First-principles data

Cu2ZnHfSe4 (I-4) / PET-OMAD-S (machine-learned potential) / heat of formation -0.58 eV atom⁻¹
SrCaAgSb (strontium calcium silver antimonide) (F-43m) / r2SCAN meta-GGA / lowest zone-center optical phonon frequency (negative if imaginary) 63.36 cm^-1
ordered AuBr₀.₅I₀.₅ (P4₂cm) / HSE06+D3(BJ) (remark: doubtful: it relaxed to a cell whose proportions differ from the given one's by over 8%) / theoretical Eg (direct) 2.623 eV / mh* (harmonic average over directions) 0.502 mₑ / polycrystalline shear modulus in the Voigt-Reuss-Hill approximation 6.50 GPa / polycrystalline Young's modulus (Hill) 17.53 GPa / elastic constant C11 24.85 GPa / elastic constant C12 14.48 GPa
In₂GaAsSb₂ (P3m1), biaxially strained by -1.5% in the (0001) plane / r2SCAN meta-GGA / cell length a 4.366 Å / c 21.94 Å / mass per unit volume 5.666 g cm⁻³ / mean nearest-neighbor separation 2.668 Å / min. In–1NN distance 2.632 Å / maximum distance from In to its first-shell neighbors 2.844 Å
ScSbSe₃ (P2₁/m), [100] axis strained uniaxially by +1% / PET-OMAD-S+D3(BJ) (machine-learned potential) / lowest zone-center optical phonon frequency (negative if imaginary) 52.60 cm^-1
Y₂In intermetallic (P6₃/mmc), uniaxial ε_[1-100] = +2.4%, ε⊥ = 0 / DFT (PBEsol) / average DOS within approximately ±0.2 eV of the Fermi level 1.347 states/eV per atom / total energy per atom referenced to zero strain 4.144 meV/atom / σ (uniaxial, tension positive) 2.063 GPa
rock-salt SnSe (Fm-3m), -3% uniaxial strain along [111] / PET-OMat-S (machine-learned potential) / V/N 27.6 Å³/atom [observed: unstrained SnSe (Fm-3m): volume = 27.27 Å³/atom (diffraction)]
Cd₂HgS₃ (cadmium mercury sulfide) (P-4m2) / HSE06 hybrid DFT / theoretical Eg (direct) 1.474 eV
SrMgAg2AlIn (C2/m) / HSE06 hybrid DFT / average DOS within approximately ±0.4 eV of the Fermi level 0.350 states/eV per atom / excess enthalpy over a mechanical mixture of P-3m1 SrMgAg₂In₂ and P-3m1 SrMgAg₂Al₂ 0.703 meV/atom
RuCo2Ag (P3m1), at 3 GPa / OFR2 / V/N 12.7 Å³/atom
spinel CuGa2O4 (Fd-3m) / SOGGA / V/N 10.3 Å³/atom
Ba₂HfTaO₆ (barium hafnium tantalum oxide) (Fm-3m) / r2SCAN meta-GGA / V/N 14.1 Å³/atom